Calculated properties

r²SCAN predicts that monoclinic Ge2 S1 Se3 (#5) (+0.8% uniaxial strain along [001]) has a calculated energy band gap of 2.1 eV.

GLLB-SC gives orthorhombic Al1 Ga3 P4 (#38) (-1.5% biaxial strain in the (001) plane) a calculated energy band gap of 2.4 eV.

r²SCAN predicts that monoclinic zinc tetraphosphide (#14) has a calculated energy band gap of 0.3 eV.

GGA-PBEsol predicts that cubic Cd1 O4 Sc2 (#227) has a calculated energy band gap of 2.8 eV.

HSE06 predicts that double perovskite MgLa₂TiO₆ (+3% uniaxial strain along [100], other dimensions held) has a calculated energy band gap of 4.7 eV.

GGA-PBEsol predicts that trigonal Bi2 Ni1 Ru1 (#164) (-0.8% biaxial strain in the (0001) plane) has a calculated energy band gap of 0.0 eV.

r²SCAN gives fluorite-type CoSi2 (Fm-3m) (+1.5% biaxial strain in the (001) plane) a calculated energy band gap of 0.0 eV.

r²SCAN predicts that 2H-gallium phosphide has a calculated energy band gap of 1.7 eV. Measurements on GaP (P63mc) find a band gap of 2.19 eV (nanostructure, film, 10 K, photoluminescence excitation).

r²SCAN predicts that a 2D sheet of Ga2 S1 Se1 (+1% biaxial strain in its plane) has a calculated energy band gap of 2.6 eV.

LDA predicts that orthorhombic Ge2 Hf1 O8 Zr1 (#25) (at 8 GPa) has a calculated energy band gap of 1.1 eV.

r2SCANh gives alpha-GaPO4 (P3121) (+1.5% shear strain between [1-100] and [0001]) (remark: doubtful: the step to a band edge, which was taken from another method's bands, may not hold here) a calculated energy band gap of 6.0 eV. As measured, unstrained GaPO4 (P3121) has a band gap of 7.1 eV.

GGA-PBE gives rhombohedral Al1 Ga2 O6 Sc1 (#146) (-1.5% biaxial strain in the (0001) plane) a calculated energy band gap of 4.4 eV.

SCAN gives Re2Si (I4/mmm) a calculated energy band gap of 0.0 eV.

PBE0 gives cubic SrTiO3 (Pm-3m) a calculated energy band gap of 4.0 eV. When SrTiO3 (Pm-3m) is measured, the band gap is 3.2 eV (cubic perovskite).

LDA predicts that monoclinic Ge3 Se3 Sn1 Te1 (#6) (+0.8% biaxial strain in the (001) plane) has a calculated energy band gap of 0.4 eV.

PBE0 gives ScInN2 (P3m1) a calculated energy band gap of 3.0 eV.

GGA-PBE gives rhombohedral H2 Mo1 O6 Sn1 (#148) a calculated energy band gap of 1.7 eV.

mBJ predicts that anatase hafnium oxide has a calculated energy band gap of 6.1 eV. Experimentally, HfO2 (amorphous) has a band gap of 5.7 eV (electron energy loss spectroscopy).

r2SCAN+rVV10 gives monoclinic Ge2 Hf1 O8 Si1 (#6) a calculated energy band gap of 2.5 eV.

LAK predicts that tetragonal hafnium germanate (#115) has a calculated energy band gap of 1.7 eV.

HSE06 predicts that cubic Ba1 Ca1 Hf1 O6 Ti1 (#216) has a calculated energy band gap of 4.0 eV.

GGA-PBE predicts that A15 V3Pb (Pm-3n) (+1.6% uniaxial strain along [111]) has a calculated energy band gap of 0.0 eV. In the lab, unstrained V3Pb (A15, Pm-3n) shows a band gap of 0 eV (a metal, no gap).

GW (G0W0@PBE) gives Ga2AlAs3 (P3m1) a calculated energy band gap of 1.3 eV.

GGA-PBE gives wurtzite zinc selenide (#186) (+1% biaxial strain in the (0001) plane) a calculated energy band gap of 1.2 eV. In the lab, unstrained ZnSe (wurtzite, P63mc) shows a band gap of 2.8 eV (0 K, direct).

GGA-PBE gives alpha-Ga2O3 (R-3c) a calculated energy band gap of 3.1 eV. In experiments on Ga2O3 (R-3c), the band gap is 5.1 eV (α, corundum).

GW (G0W0@PBE) predicts that trigonal Al3 N4 Y1 (#156) (on the lattice of InAl3N4) has a calculated energy band gap of 3.4 eV.

GGA-PBEsol gives monoclinic Mg1 O2 Zn1 (#5) a calculated energy band gap of 2.1 eV. Measurements on Mg1 O2 Zn1 (alloy, P63mc) find a band gap of 4.5 eV (film).

GGA-PBEsol gives tetragonal titanium dioxide (#137) a calculated energy band gap of 2.5 eV. Experimentally, TiO2 (TiO2(B)) has a band gap of 3.0 eV (n-type).

PBEsol+D3(BJ) gives trigonal Te (P3121) (-2% biaxial strain in the (0001) plane) a calculated energy band gap of 0.0 eV. Experiment gives unstrained Te (P3121) a band gap of 0.33 eV (0 K).

r²SCAN gives monoclinic Ga1 N8 Sc4 Y3 (#6) a calculated energy band gap of 0.8 eV.

GLLB-SC gives defect chalcopyrite mercury gallium selenide (#82) a calculated energy band gap of 1.8 eV. When it is measured, the band gap is 1.95 eV (300 K, unpolarized, optical absorption).

revTPSS gives aluminum antimonide a calculated energy band gap of 1.2 eV. Experiment gives it a band gap of 1.6 eV (sphalerite, 298 K).